tetragonal KO2 [I4/mmm, #139]
functional: PBE0
remark: in its own antiferromagnetic order
net magnetic moment: 0.00 μB/atom

MnAl2O4 spinel [Fd-3m]
functional: AM05
remark: in its own antiferromagnetic order
net magnetic moment: 0.00 μB/atom

anti-CdCl2-type Y2C
functional: r2SCAN0
net magnetic moment: 0.00 μB/atom

A15 Nb3Al
functional: rev-vdW-DF2
net magnetic moment: 0.00 μB/atom

Fe3Al [Fm-3m]
functional: PBE+D3
net magnetic moment: 1.46 μB/atom
lab value: saturation moment per atom = 1.3 μB

Cu4O3 [I41/amd, #141]
functional: r2SCANh
remark: in its own antiferromagnetic order
net magnetic moment: 0.00 μB/atom

D022 TaPd3
functional: HSEsol
net magnetic moment: 0.00 μB/atom

inverse Heusler Fe2CoSi
functional: PBE+D3
net magnetic moment: 1.23 μB/atom
lab value: saturation moment per atom = 1.3 μB (polycrystal, 1.8 K, SQUID magnetometry)

EuGa2Se4 [Fddd, #70]
functional: HSEsol
net magnetic moment: 0.00 μB/atom

CsCeCdSe3 [Cmcm, #63]
functional: revTPSS
net magnetic moment: 0.17 μB/atom

inverse spinel CoGa2O4 [Imma, #74]
functional: r2SCAN+U
remark: in its own antiferromagnetic order
net magnetic moment: 0.00 μB/atom

L21 Co2VGa
functional: vdW-DF-cx
net magnetic moment: 0.50 μB/atom
lab value: saturation moment per atom = 0.487 μB (L2_1)

EuPd2Si2 [I4/mmm]
functional: PBE0
remark: in its own antiferromagnetic order
net magnetic moment: 0.00 μB/atom

EuSe2 [I4/mcm, #140]
functional: HSE06+D3
net magnetic moment: 2.33 μB/atom
lab value: saturation moment per atom = 2.333 μB (tetragonal, single crystal, in a saturating field, 2 K, isothermal magnetisation)

CsCl-type HfRu
functional: PBE+D3
net magnetic moment: 0.00 μB/atom

hauerite (MnS2)
functional: PBE0
remark: in its own antiferromagnetic order
net magnetic moment: 0.00 μB/atom

chalcocyanite (CuSO4)
functional: HSE06+D3
remark: in its own antiferromagnetic order
net magnetic moment: 0.00 μB/atom

EuCdGeS4 [Ama2, #40]
functional: revPBE
remark: in its own antiferromagnetic order
net magnetic moment: 0.00 μB/atom

GdRh2Si2 [I4/mmm, #139]
functional: PBE+D3
remark: in its own antiferromagnetic order
net magnetic moment: 0.00 μB/atom

GdSi [Pnma, #62]
functional: r2SCANh
remark: in its own antiferromagnetic order
net magnetic moment: 0.00 μB/atom
lab value: saturation moment per atom = 3.65 μB (single crystal, in a saturating field, 4.2 K, pulsed-field magnetization up to 40 T)

Pd [Fm-3m, #225]
functional: revPBE
net magnetic moment: 0.27 μB/atom

L10 FePt
functional: revPBE+D3
remark: in its own antiferromagnetic order
net magnetic moment: 0.00 μB/atom
lab value: net moment = 1.7 μB/atom

Ba2CuTeO6 [C2/m, #12]
functional: r²SCAN
remark: in its own antiferromagnetic order
net magnetic moment: 0.00 μB/atom

ScNi2 [Fd-3m]
functional: RPBE
net magnetic moment: 0.00 μB/atom

CsGdZnTe3 [Cmcm, #63]
functional: LAK
remark: in its own antiferromagnetic order
net magnetic moment: 0.00 μB/atom

CePt2 [Fd-3m]
functional: r2SCANh
remark: in its own antiferromagnetic order
net magnetic moment: 0.00 μB/atom

PbTaSe2 [P-6m2, #187]
functional: RPBE
net magnetic moment: 0.00 μB/atom

CrCl2 [Pnnm, #58]
functional: r2SCAN+D3
remark: D3 may have made this false; in its own antiferromagnetic order
net magnetic moment: 0.00 μB/atom

distorted rutile MoO2
functional: r²SCAN
net magnetic moment: 0.00 μB/atom

VCl3 [R-3, #148]
functional: r2SCAN+rVV10
remark: in its own antiferromagnetic order
net magnetic moment: 0.00 μB/atom

spinel ZnCr2S4
functional: rev-vdW-DF2
remark: in its own antiferromagnetic order
net magnetic moment: 0.00 μB/atom
lab value: saturation moment per atom = 0.8571 μB (single crystal, in a saturating field, 1.5 K, pulsed-field magnetisation)

NbFeSb half-Heusler
functional: OFR2
net magnetic moment: 0.00 μB/atom